DFT results

formula & space group & functional & formation energy [eV/atom] & lab value \\
\hline
Hg(OH)F & R3m & r2SCAN+rVV10 & -1.10 & - \\
NaLaSe2 & R-3m & hybrid DFT (HSE06) & -1.95 & - \\
palladium platinum sulfide (PdPt$_3$S$_4$) & Cmmm, no. 65 & DFT (r2SCAN) & -0.53 & - \\
magnesium aluminum germanide (MgAlGe) & P4/nmm, no. 129 & DFT (r2SCAN) & -0.05 & - \\
LiCa2RhH6 & Fm-3m & DFT (r2SCAN) & -0.57 & - \\
NbO$_2$Br & Ama2, no. 40 & r2SCAN+rVV10 & -2.38 & - \\
bismuth selenide (BiSe) & I4/mmm, no. 139 & r2SCAN+rVV10 & -0.25 & BiSe (P-3m1): formation enthalpy -46.1 kJ/mol, or -0.2389 eV/atom (298.15 K) \\
thorium silver arsenide (ThAg$_2$As$_2$) & R$\bar{3}$m, no. 166 & hybrid DFT (HSE06) & -0.64 & - \\
mercury iodide (HgI$_2$) & I$\bar{4}$2d, no. 122 & HSE06+D3 & -0.36 & HgI2 (α, P42/nmc): formation enthalpy -25.2 kcal/mol (298 K) \\
potassium gold sulfide (KAuS) & Cmcm, no. 63 & hybrid DFT (HSE06) & -0.83 & - \\
NaSi2BO6 & P43212 & DFT (r2SCAN) & -2.79 & - \\
lanthanum lead carbide (La$_5$Pb$_3$C) & P6$_3$/mcm, no. 193 & DFT (r2SCAN) & -0.68 & - \\
LiMgNiSb & F-43m & DFT (r2SCAN) & -0.37 & - \\
Br2ClF & P21/m & r2SCAN+rVV10 & -0.32 & - \\
MoSeS & Cm & r2SCAN+rVV10 & -0.87 & - \\
Li$_2$GeO$_3$ & Cmc2$_1$, no. 36 & PBE0 & -2.04 & - \\
niobium palladium selenide (Nb$_2$Pd$_3$Se$_8$) & Pbam, no. 55 & hybrid DFT (HSE06) & -0.77 & - \\
Ba$_2$Sr$_2$Ti$_3$GeO$_{12}$ & R$\bar{3}$m, no. 166 & DFT (r2SCAN) & -3.15 & - \\
MoO3 & Cc & DFT (r2SCAN) & -2.05 & MoO3 (Pnma): formation enthalpy -745.3 kJ/mol (298 K, Kubaschewski thermochemical tables) \\
Ge$_7$Sb$_2$Se$_{10}$ & R$\bar{3}$m, no. 166 & r2SCAN+rVV10 & -0.22 & - \\
LiBH$_4$ & P2$_1$3, no. 198 & rev-vdW-DF2 & -0.33 & LiBH4 (Pnma): formation enthalpy -194 kJ/mol \\
Ir2ZnAl & Fm-3m & DFT (r2SCAN) & -0.67 & - \\
potassium tin bromide (KSnBr$_3$) & R$\bar{3}$, no. 148 & r2SCAN+rVV10 & -1.27 & - \\
Y2CI2 & R-3m & rev-vdW-DF2 & -1.07 & - \\
bismuth bromide (BiBr$_3$) & R$\bar{3}$c, no. 167 & r2SCAN+rVV10 & -0.79 & BiBr3 (P21/c): formation enthalpy -276.1 kJ/mol (298 K) \\
Ge3TeI2Br2 & C2 & r2SCAN+rVV10 & -0.31 & - \\
Ta2SbS4 & P-3m1 & r2SCAN+rVV10 & -1.01 & - \\
LaTh4Ni4 & Immm & DFT (r2SCAN) & -0.32 & - \\
AcHO & P$\bar{4}$3m, no. 215 & DFT (r2SCAN) & -2.35 & - \\
intermetallic CaInGa & Pnma, no. 62 & DFT (r2SCAN) & -0.53 & - \\
LiSbSe$_2$ & Fd$\bar{3}$m, no. 227 & DFT (r2SCAN) & -0.70 & - \\
scandium magnesium hydride (Sc$_2$MgH$_2$) & I4/mmm, no. 139 & DFT (r2SCAN) & -0.48 & - \\